DFT results

We ran r2SCAN meta-GGA on Ca2CuF8 (C2/m) and found that its volume is 12.9 Å³ per atom.
When La₂TaPt₄Si₃ (P4̄m2, no. 115) is calculated with PET-OMat-S (machine-learned potential) (remark: without LO-TO splitting), the highest zone-center phonon is 329 cm⁻¹.
When TiP-type HfAs (+2% equibiaxial strain in (0001)) is calculated with DFT (PBEsol), the density of states within about 0.2 eV of the Fermi level is 0.304 states/eV per atom, the energy relative to the unstrained cell is 8.206 meV/atom and the mean in-plane stress, positive in tension is 3.384 GPa.
When ordered Hf₁.₅Ti₀.₅N (Amm2, no. 38) (+0.5% equibiaxial strain in (001)) is calculated with DFT (PBEsol), the density of states within about 0.2 eV of the Fermi level is 0.444 states/eV per atom, the energy relative to the unstrained cell is 1.002 meV/atom and the mean in-plane stress, positive in tension is 2.342 GPa.
When Ti3Mn2Pd (P4/mmm) is calculated with MACE-MPA-0 (machine-learned potential), the elastic constant C44 is 54.42 GPa, the Poisson's ratio (Hill average) is 0.326, the longitudinal speed of sound in a polycrystal is 5.776 km/s, the transverse speed of sound in a polycrystal is 2.933 km/s and the elastic Debye temperature is 406.9 K.
When Fe₃Zn (R3̄m, no. 166) (spin-polarized, FM) is calculated with MS-PBEl, the magnetic moment is 1.98 μB per atom.
When Ba₂NiP₂ (I4/mmm, no. 139) is calculated with SCAN+rVV10 (remark: doubtful: the average over energy may be far from the value at the Fermi level itself, and can even change the other way), the density of states within about 0.2 eV of the Fermi level is 0.237 states/eV per atom.
When ordered GaAs₀.₈₇₅Sb₀.₁₂₅ (R3, no. 146) (cell parameters taken from In₈As₇Sb) is calculated with DFT (PBEsol), the calculated band gap is 0.00 eV.
When SrPbMgH₆ (P3m1, no. 156) is calculated with AM05, the calculated smallest direct gap is 2.028 eV.
When GeW₄Se₁₀ (P3̄m1, no. 164) is calculated with rev-vdW-DF2, the volume is 21.0 Å³ per atom.
We ran DFT (PBEsol) on WCoPt2 (I4/mmm) (spins ferromagnetic) and found that its spin polarisation near the Fermi level is -26.21 % and its largest spin moment on one atom is 0.552 μB.
We ran HSE06 hybrid DFT on Ga₂S₂Te (I4₁md, no. 109) and found that its volume is 26.2 Å³ per atom.
We ran HLE17 on AlSCl (R3m) (+1.6% uniaxial strain along [11-20]) and found that its median energy of the optical transitions is 8.955 eV.
When InBiSe2 (R3m) (R3m order with 55% unlike pairs) is calculated with PET-OMAD-S (machine-learned potential), the energy relative to the R3m order with 40% unlike pairs is 19.03 meV/atom.
In the lab, unstrained Pb3O4 (P42/mbc) shows a volume of 18.20 Å³/atom (293 K, diffraction). We ran PET-MAD-S 1.6 (machine-learned potential) on Pb3O4 (Pbam) (+0.5% uniaxial strain along [100]) and found that its volume is 17.0 Å³ per atom.
We ran r2SCAN meta-GGA on Hf3Zr2N4 (C2/m) (at 2.5 GPa) and found that its volume is 12.9 Å³ per atom.
Experimentally, Se (P3121) has a band gap of 1.79 eV. We ran vdW-DF3-opt1 on Se (selenium) (Pm3̄m, no. 221) and found that its calculated band gap is 0.00 eV.
When 2H-barium nickelate (P6₃/mmc, no. 194) is calculated with PBEsol+U, the hole mass (harmonic mean over directions) is 3.043 m_e.
When LuSbO₄ (P2₁/c, no. 14) (cell parameters taken from LuBiO₄) is calculated with DD-RSH-CAM, the calculated band gap is 5.03 eV.
When ordered TaSe₀.₇₅S₁.₂₅ (R3m, no. 160) is calculated with HSE06+D3(BJ), the calculated band gap is 0.00 eV.
When Fe₅CoRh₂ (I4/mmm, no. 139) (-1.5% equibiaxial strain in (001)) is calculated with HSE06 hybrid DFT, the calculated band gap is 0.00 eV.
We ran DFT (PBEsol) on EuZn (Pnma, no. 62) (cell parameters taken from EuAg) and found that its magnetic moment is 3.64 μB per atom.
We ran r2SCAN+SOC on Rh₂NiPtAl₄ (Amm2, no. 38) (under 10 GPa pressure) and found that its volume is 12.6 Å³ per atom.
When Ga₂BPAs₂ (Imm2, no. 44) (+1% equibiaxial strain in (001)) is calculated with r2SCAN meta-GGA, the electron effective mass is 0.30 electron masses.